First-principles data

Calculations on AlPO4 (space group Cmmm) with r²SCAN0 yield a theoretical minimum vertical band gap of 6.558 eV.
With PBEsol+D3(BJ), we obtain for TlCl2Br (space group Cm, No. 8) a theoretical minimum vertical band gap of 1.738 eV.
With B3PW91, we obtain for Pb2GeSiO8 (space group C2/m, No. 12) a theoretical minimum vertical band gap of 1.599 eV.
With PBE0, we obtain for HfSiC2 (space group R3m, No. 160) a theoretical minimum vertical band gap of 2.821 eV.
With HSE, we obtain for LuBO3 (space group Pmmn, No. 59) a theoretical minimum vertical band gap of 5.689 eV.
Calculations on ScGaAl2N4 (space group P4mm) with mBJ yield a theoretical minimum vertical band gap of 1.702 eV.
With HSE, we obtain for Ba2GaO3Cl (space group P4/nmm, No. 129) a theoretical minimum vertical band gap of 3.737 eV.
Calculations on Rb2TlNO4 (space group Imm2, No. 44) with r²SCAN+D3(BJ)-ATM yield a theoretical minimum vertical band gap of 3.531 eV.
With HSE, we obtain for LiYSSe (space group R3m, No. 160) a theoretical minimum vertical band gap of 3.728 eV.
With HSE06+D3, we obtain for bcc SF6 (space group Im-3m) (at 2 GPa) a theoretical minimum vertical band gap of 9.374 eV.
Calculations on Sb2SSeTe (space group P2_1/m, No. 11) with HSEsol yield a theoretical minimum vertical band gap of 0.611 eV.
Calculations on YScInN3 (space group Imm2, No. 44) ((001) biaxial strain, ε = -1%) with mTASK yield a theoretical minimum vertical band gap of 2.589 eV.
Calculations on Ga4AlSb5 (space group Imm2, No. 44) with r²SCAN0 yield a theoretical minimum vertical band gap of 1.929 eV. Experimentally, Al0.2Ga0.8Sb (alloy, F-43m) has a band gap of 0.94 eV (300 K, cast ingot, p-type 8.6e17 to 2.8e18 cm-3, optical).
Calculations on tetragonal zircon BiVO4 (space group I4_1/amd, No. 141) with HSE yield a theoretical minimum vertical band gap of 3.734 eV.
Calculations on HgSbO2F (space group P21/m) (on the lattice of CdSbO2F) with DD-r²SCANH+SOC yield a theoretical minimum vertical band gap of 2.486 eV.
Calculations on CdI2-type SiS2 (space group P-3m1) (+0.75% uniaxial strain along [11-20]) with r²SCAN+D3(BJ) yield a theoretical minimum vertical band gap of 2.321 eV.
Calculations on Ca2In3GaTe8 (space group Pm) (+2.4% biaxial strain in the (010) plane) with evGW0@r²SCAN yield a theoretical minimum vertical band gap of 2.075 eV.
With GGA-PBEsol, we obtain for wurtzite LiF a theoretical minimum vertical band gap of 7.590 eV. Experimentally, LiF (NaCl structure, Fm-3m) has a band gap of 13.6 eV.
Calculations on Mg5Sn3Se8 (space group R-3m) with r²SCAN yield a theoretical minimum vertical band gap of 1.141 eV.
Calculations on Be2HgZnSe4 (space group Cm, No. 8) (applied [100]–[010] shear of +1.8%) with DFT-LDA yield a theoretical minimum vertical band gap of 0.936 eV.
Calculations on TlAt (space group Fm-3m, No. 225) with DD-r²SCANH yield a theoretical minimum vertical band gap of 2.672 eV.
With r²SCAN, we obtain for NaBC (space group P63/mmc) a theoretical minimum vertical band gap of 1.372 eV.
Calculations on cubic Ca2Sn (under uniaxial strain of +1% in the [001] direction) with DD-RSH-CAM yield a theoretical minimum vertical band gap of 1.107 eV. As measured, unstrained Ca2Sn (Pnma) has a band gap of 0.9 eV (298 K, from conductivity slope or optical absorption edge, not stated which).
Calculations on In2Ga2PAs3 (space group P3m1, No. 156) (at 4 GPa) with HSE12s yield a theoretical minimum vertical band gap of 0.845 eV.
With r²SCAN, we obtain for Mg2In2O5 (space group R3m, No. 160) (uniaxially strained by +3% along [0001], zero transverse strain) a theoretical minimum vertical band gap of 2.151 eV.
Calculations on HfO2 (space group P4_2/nmc, No. 137) (applied [001]–[110] shear of +1.8%) with HSE yield a theoretical minimum vertical band gap of 6.422 eV, an E_strained − E_unstrained of 0.253 meV per atom and a shear stress component of 0.406 GPa. Measurements on unstrained HfO2 (monoclinic, P21/c) find a smallest direct gap of 5.61 eV (powder, 300 K, diffuse reflectance).
With HSE, we obtain for BaCaOS (space group P63mc) a theoretical minimum vertical band gap of 4.540 eV, a Hill-averaged shear modulus GH of 20.07 GPa, a Hill Young's modulus EH of 53.16 GPa, a single-crystal elastic constant C11 of 76.17 GPa, a single-crystal elastic constant C12 of 37.85 GPa and a single-crystal elastic constant C13 of 39.75 GPa.
With AM05, we obtain for BaWSe4 (space group I4_1/amd, No. 141) (biaxially strained by +2% in the (001) plane, cell otherwise fixed) a theoretical minimum vertical band gap of 1.141 eV.
Calculations on Mg2CdZnTe4 (space group Cm, No. 8) (under uniaxial strain of +1.5% in the [010] direction) with DD-RSH-CAM yield a theoretical minimum vertical band gap of 2.695 eV.
With GLLB-SC, we obtain for Be2SSe (space group P-4m2, No. 115) (under uniaxial strain of +1.6% in the [110] direction) a theoretical minimum vertical band gap of 4.277 eV.
Calculations on SrBa2Br5Cl (space group Cm, No. 8) with GGA-PBEsol yield a theoretical minimum vertical band gap of 4.527 eV.
Calculations on stannite-type CuMn2InSe4 (space group I-42m) (-1.5% biaxial strain in the (001) plane) with r²SCAN+rVV10 yield a theoretical minimum vertical band gap of 1.228 eV.